Suzuki phase Na₆MnCl₈ | GGA-PBEsol | volume per atom 23.1 Å³ per atom; vs experiment: volume 23.59 Å³/atom (diffraction)
β-TaNO | HSE06@PBE | theoretical direct gap E_g,dir 3.517 eV; vs experiment: smallest direct gap 2.67 eV (powder, optical)
CdGeSi₂O₇ (C2) | GGA-PBE | average Ge-site bond length (6 nearest neighbors) 1.931 Å
ScMoGa₂ (Pmm2) | GGA-PBEsol | electronic density of states near the Fermi level (within about 0.2 eV) 0.707 states/eV per atom | Fermi velocity averaged over the Fermi surface 3.124 10⁵ m/s
L12-ordered Fe₃Pt, (001)-plane biaxial strain: -2.4% | GGA-PBE | electronic density of states near the Fermi level (within about 0.2 eV) 1.107 states/eV per atom | Fermi velocity averaged over the Fermi surface 3.128 10⁵ m/s | spin polarisation of the electronic states near the Fermi level -46.24 % | largest on-site spin moment 2.663 Bohr magnetons; vs experiment: unstrained Fe3Pt (ordered fcc, Pm-3m): ordered moment 2.7 μB (for Fe)
ScAlIn2N4 (P2/m), +2% biaxial strain in the (001) plane, other dimensions held | GGA-PBE (remark: doubtful) | ε(0) 121.2
CdSn2ZnO4 (Imm2), at 6 GPa | r2SCAN+D3(BJ) | a 5.355 Å | length of lattice vector b 5.546 Å | unit-cell parameter c 7.817 Å | calculated density 6.856 g/cc | average distance from each atom to its closest neighbor 2.071 Å | shortest Zn–neighbor distance in the first coordination shell 2.003 Å
FePS3, sheet | PBE+U | largest on-site spin moment 3.519 Bohr magnetons
MnRuAs (P6̄2m) | DFT-LDA | net spin moment 1.25 μB/atom; vs experiment: saturation moment per atom 1.3 μB (Fe2P type)
Al₄Ge (R3̄m) | r²SCAN (remark: doubtful: it includes the strain energy of another functional's geometry) | E_form 0.26 eV atom⁻¹
cubic perovskite caesium cadmium fluoride (Pm3̄m) | GW (G0W0 from PBE) | theoretical energy band gap 5.90 eV
AuAgZn2 (Fm-3m), +0.8% biaxial strain in the (001) plane | GGA-PBEsol (remark: without LO-TO splitting) | top zone-centre optical mode 159 1/cm